Formula  Symmetry  System  Functional  Remark  Calculated smallest direct gap [eV]  experiment
monoclinic InCu7O4  No. 12  biaxially strained by -1% in the (001) plane  LDA  -  0.493  -
tetragonal Rb6BiAs  No. 123  pressurized to 1.5 GPa  PBE  -  0.315  -
orthorhombic In2AlAs2Sb  No. 44  -2% uniaxial strain parallel to [001]  PBE+D3  doubtful: the gap is so narrow that the bands may be crossed or inverted  0.084  -
monoclinic ordered GeS0.25Se0.5Te0.25  No. 6  -  r2SCAN+rVV10  -  0.914  -
Zn3In2S6  P3m1  +0.75% uniaxial strain along [1-100]  HSE06  -  0.840  unstrained Zn3In2S6 (P3m1): band gap = 2.8 eV (optical absorption)
trigonal ordered MoSe0.5Te1.5  No. 156  -  GLLB-SC  -  1.106  -
CdZnPbO4  Pmma  -  HSEsol  -  1.015  -
H2CdGeO4  Pm  -0.5% biaxial strain in the (001) plane  HSE06@PBE  -  3.168  -
tetragonal ordered NaAgSe0.25S0.25Te0.5  No. 107  biaxially strained by +3.6% in the (001) plane  HSE06@PBE  -  0.954  -
cubic ordered K1.5Li0.5O  No. 224  -  r2SCAN  -  2.058  -
hexagonal NaZnCO3F  No. 187  -  HSE06@PBE  -  3.902  -
monoclinic ordered Sn0.5Si0.5O2  No. 3  -  r2SCAN  -  2.902  -
zinc-blende BP  No. 216  -  HSE06  -  4.393  BP (F-43m): smallest direct gap = 4.25 eV (film, photo- and electroreflectance)
rhombohedral ordered Ga0.5AlIn0.5O3  No. 146  under +1.5% shear between [1-100] and [0001]  GLLB-SC  -  5.838  -
cubic ordered Sr0.5Ca0.5TiO3  No. 225  -  HSE06  -  3.374  -
tetragonal HfO2  -  +2% uniaxial strain parallel to [001]  mBJ  -  6.487  unstrained HfO2 (phase not stated): smallest direct gap = 5.9 eV
HfSnO4  P-4m2  -  PBEsol  -  1.813  -
orthorhombic Hf2ZrGeO8  No. 25  -  PBE  -  1.025  -
CsRbZrI6  F-43m  -  PBEsol  -  1.649  -
cubic Sr2Si  No. 225  keeping the Ca2Si lattice  PBEsol+SOC  doubtful: the gap is so narrow that the bands may be crossed or inverted  0.024  -
orthorhombic ordered W0.25Mo0.75S2  No. 25  keeping the WMo3Se8 lattice  HSE06  -  1.636  -
orthorhombic ordered W0.25Mo0.75Te2  No. 25  -1% uniaxial strain parallel to [100]  HSE06@PBE  -  1.255  -
fluorite-type SrCl2  Fm-3m  -  r2SCAN+D3(BJ)-ATM  -  5.986  band gap = 7.5 eV
SnGe3Se4  Pm  -0.75% uniaxial strain along [010]  GW (G0W0@PBE)  -  1.147  -